Simulation summary

trigonal HgGaSeI (P3m1) by DSH => calculated electronic band gap 1.9 eV
PdNi2AgSn2 (Cmmm), +2.4% biaxial strain in the (100) plane by optB88-vdW => calculated electronic band gap 0.0 eV
BeZn4S5 (I-4m2), +1.2% biaxial strain in the (001) plane by PBEsol => static εr 9
alpha′-Ag3In by HSE06 (remark: without LO-TO splitting) => highest optical phonon frequency at Γ 145 cm-1
tetragonal ordered Ta0.5Nb0.5CoSi (P-4m2), +1.5% biaxial strain in the (001) plane, other dimensions held by r2SCAN (remark: without LO-TO splitting) => highest optical phonon frequency at Γ 376 cm-1
cubic MnFe2Sn (Fm-3m) by PBEsol (remark: not the ground state) => bulk modulus K 203 GPa
rhombohedral LaInTe2 (R3m) by PET-MAD-S 1.6 (machine-learned potential) => bulk modulus K 25 GPa
orthorhombic Ti2GaGe3 (Amm2), +2.4% biaxial strain in the (001) plane by PBEsol+DMFT => calculated electronic band gap 0.0 eV
hexagonal Mo2CP (P6_3/mmc) by MACE-MPA-0 (machine-learned potential) => Hill-averaged shear modulus GH 146.6 GPa, E_Hill 375.2 GPa, stiffness matrix element C11 453.0 GPa, stiffness matrix element C12 167.4 GPa, stiffness matrix element C13 215.3 GPa, stiffness matrix element C33 456.3 GPa
rhombohedral LiTi2C (R3m) by PBEsol => stiffness matrix element C13 10.81 GPa, stiffness matrix element C33 99.75 GPa, stiffness matrix element C44 10.94 GPa, Poisson's ratio νH in the Hill approximation 0.287
hexagonal YTeF (P-6m2) by HSE06 => calculated electronic band gap 1.4 eV
tetragonal Pt4Cu (I4/mmm) by PBEsol => calculated electronic band gap 0.0 eV
α2-trititanium aluminide by HSEsol => calculated electronic band gap 0.0 eV [expt.: band gap 0 eV (metallic, no gap)]
cubic SiSe2 (silicon(IV) selenide) (Pa-3) by LDA => calculated electronic band gap 0.0 eV [expt.: SiSe2 (phase not stated): band gap 2.4 eV]
Cs4Pt2S2TeSe (Cm), at 4 GPa by r2SCAN => largest Se–ligand distance in the first coordination shell 2.478 Å, volume change -10.27 %
alpha-lithia, +4.5% shear strain between [001] and [110] by r2SCAN => lowest optical phonon frequency at Γ (imaginary shown as negative) 421.0 cm-1, mean electronic dielectric constant ε∞ 2.738, orientationally averaged refractive index in the long-wavelength limit 1.655 [expt.: unstrained Li2O (Fm-3m): electronic permittivity 2.68 (infrared reflectivity), refractive index 1.644 (at 589.3 nm, 293 K)]
orthorhombic Sn (elemental tin) (Cmcm) by N12-SX => calculated lowest direct bandgap 0.469 eV [expt.: Sn (α, Fd-3m): band gap 0.0 eV (300 K)]
orthorhombic Sc2HfTe4 (Cmmm) by HSE06 => ΔEf -1.2 eV/atom
orthorhombic Pt5Pb3 (Cmmm) by PET-OMat-S (machine-learned potential) (remark: doubtful: it relaxed to a cell whose proportions differ from the given one's by over 8%) => volume per atom 19 Å³/atom
orthorhombic TaW2Cr (Imm2) by r2SCAN => mass density 16.29 g/cm^3, mean NN distance 2.669 Å, cell length a 3.134 Å, lattice constant b 4.449 Å, c-axis lattice parameter 8.786 Å, average of the 8 shortest interatomic distances from the Cr site 2.693 Å
cubic CaMgAgY (F-43m) by r2SCAN => lowest optical phonon frequency at Γ (imaginary shown as negative) 71.25 cm-1
Cs2FeGeTe4 (I-42m) by LDA => magnetic moment per atom 0.5 Bohr magnetons per atom
trigonal Pt3CuAl2 (P3m1), +1.2% biaxial strain in the (0001) plane by r2SCAN => DOS within ~0.2 eV of EF 0.457 states/eV per atom, E(ε) − E(0) 3.436 meV/atom, half-trace of the in-plane stress tensor (compression negative) 3.056 GPa
SrIrZn (P-6m2) by HSEsol => calculated electronic band gap 0.0 eV